Na8Cu3Mn2O10 [Cm]
functional: PBE+U
formation energy: -1.56 eV/atom

hafnium zirconium vanadium oxide (HfZr₂VO₈) [Pmm2]
functional: GGA-PBE
largest spin moment on one atom: 0.878 μB

ordered Ti₀.₅Hf₀.₅GeSi [C2]
functional: SevenNet-l3i5 (machine-learned potential)
shear modulus (Hill average): 64.41 GPa
Young's modulus (Hill average): 161.3 GPa

rhombohedral scandium trifluoride [R3̄c]
functional: HSE
calculated smallest direct gap: 8.655 eV

lead cadmium sulfide (PbCd₂S₃) [Cc], uniaxial [010] strain of -1.2%
functional: GGA-PBEsol
electron effective mass: 0.70 m_e

molybdenum aluminum selenide (Mo₄AlSe₈) [F4̄3m]
functional: MACE-MPA-0 (machine-learned potential)
lowest optical phonon at the zone centre (negative if imaginary): 48.55 cm⁻¹

ordered Sc₀.₇₅Ga₀.₂₅N [C2/m]
functional: PET-OMAD-S+D3(BJ) (machine-learned potential)
formation energy: -1.71 eV/atom

CrMoN2 [Pmm2]
functional: r²SCAN
density of states within about 0.2 eV of the Fermi level: 0.607 states/eV per atom
mean Fermi velocity: 3.599 10⁵ m/s

hafnium molybdenum nitride (HfMo₂N₃) [P3̄m1]
functional: GGA-PBE
formation energy: -0.64 eV/atom

TaSbO₅ [I4mm], pressure: 6 GPa
functional: GGA-PBEsol
lattice constant a: 5.274 Å
lattice constant c: 8.917 Å
density: 5.125 g/cm³
mean distance to the nearest neighbour: 1.877 Å
shortest distance from O to its first shell of neighbours: 1.824 Å
longest distance from O to its first shell of neighbours: 1.904 Å

FeRhPtAl intermetallic [Pmmm], uniaxial [010] strain of +3%
functional: LAK
magnetic moment: 1.01 μB/atom

Ni₄TiGeO₈ [F4̄3m]
functional: rigid-ion Morse (force field)
remark: not the ground state
volume: 10.4 Å³/atom

ordered W₀.₇₅Mo₀.₂₅Ge₀.₂₅Si₁.₇₅ [Pmm2]
functional: optB88-vdW
density of states within about 0.4 eV of the Fermi level: 0.159 states/eV per atom

iridium platinum nickel silicide (Ir₂PtNiSi₄) [Pm]
functional: GGA-PBE
lattice constant a: 5.419 Å
lattice constant b: 3.494 Å
lattice constant c: 6.013 Å
density: 10.95 g/cm³
mean distance to the nearest neighbour: 2.394 Å
β of the conventional cell: 90.17 °

titanium bismuth iron oxide (TiBiFe₂O₆) [R3], pressure: 6 GPa
functional: GGA-PBE
magnetic moment: 0.01 μB/atom

CoAl [P63/mmc], no spin
functional: r²SCAN
density of states within about 0.4 eV of the Fermi level: 0.895 states/eV per atom
energy relative to the ferromagnetic start: 87.34 meV per Co atom

ordered W₀.₅Mo₀.₅Se₀.₅TeS₀.₅ [P3m1], +1.5% (0001) biaxial strain
functional: GGA-PBEsol
remark: doubtful: the gap is so narrow that the bands may be inverted
electron effective mass: 0.83 m_e

10H-zinc(II) sulfide, initial space group P63mc
functional: r²SCAN
formation energy: -0.98 eV/atom
measured: ZnS (zinc blende, F-43m): formation enthalpy -203 kJ/mol (298 K)

ordered Cs₀.₅Na₀.₅Cd₄P₃ [Pmmm]
functional: MACE-MPA-0 (machine-learned potential)
volume: 26.3 Å³/atom

Ti4GeSi7 [C2], +2.4% uniaxial strain along [001], other dimensions held
functional: GGA-PBE
mean distance to the nearest neighbour: 2.586 Å
shortest distance from Ge to its first shell of neighbours: 2.633 Å
longest distance from Ge to its first shell of neighbours: 2.822 Å

NiAgCu₄Al₂ intermetallic [R3m], uniaxial [112̄0] strain of -1.6%
functional: EAM (force field)
energy relative to the unstrained cell: -5.068 meV/atom
uniaxial stress, positive in tension: 4.364 GPa

GaBBi2 [P-4m2], at 4 GPa
functional: GGA-PBEsol
density of states within about 0.2 eV of the Fermi level: 0.113 states/eV per atom

Al2BiSb [P-4m2]
functional: PET-MAD-S 1.6 (machine-learned potential)
formation energy: -0.13 eV/atom

ordered GaP₀.₅As₀.₅ [Pmn2₁], +2% (001) biaxial strain
functional: r²SCAN
longest distance from Ga to its first shell of neighbours: 2.470 Å
strain normal to the (001) plane: -1.726 %

Hg₃SeTe₂ [P3̄m1]
functional: GGA-PBEsol
density of states within about 0.2 eV of the Fermi level: 0.508 states/eV per atom

beryllium cadmium mercury telluride (BeCd₂HgTe₄) [Pm]
functional: GGA-PBE
electron effective mass: 0.06 m_e

β-indium(II) selenide [P6₃/mmc]
functional: PET-OMAD-S+D3(BJ) (machine-learned potential)
shear modulus (Hill average): 13.61 GPa
Young's modulus (Hill average): 35.94 GPa
elastic constant C11: 63.94 GPa
elastic constant C12: 24.61 GPa
elastic constant C13: 17.12 GPa
elastic constant C33: 56.64 GPa

In₂Te₃ (diindium tritelluride) [Imm2]
functional: GGA-PBE
volume: 38.2 Å³/atom
measured: In2Te3 (F-43m): volume 35.18 Å³/atom (diffraction)

orthorhombic calcium dichloride [Pnnm], +1.2% (010) biaxial strain
functional: GGA-PBE
remark: doubtful: the cell may not be fully relaxed
lattice constant b: 6.399 Å
density: 2.094 g/cm³
mean distance to the nearest neighbour: 2.772 Å
shortest distance from Cl to its first shell of neighbours: 2.772 Å
longest distance from Cl to its first shell of neighbours: 2.773 Å
strain normal to the (010) plane: -1.596 %
measured: CaCl2 (Pnnm): a = 6.261, b = 6.429, c = 4.167 Å (298 K, X-ray powder diffraction, on the paper's own axes); unstrained CaCl2 (Pnnm): density 2.15 g/cm³ (given as specific gravity)

tantalum vanadium selenide (TaVSe₅) [I4mm], pressure: 8 GPa
functional: r²SCAN
calculated band gap: 0.00 eV

ordered Ga₀.₅Al₀.₅P [P3m1], pressure: 1.5 GPa
functional: SevenNet-l3i5+D3(BJ) (machine-learned potential)
lowest optical phonon at the zone centre (negative if imaginary): 94.13 cm⁻¹

SnSi7Ge8 [P-4m2]
functional: GGA-PBEsol
remark: without LO-TO splitting
highest zone-center phonon: 402 cm-1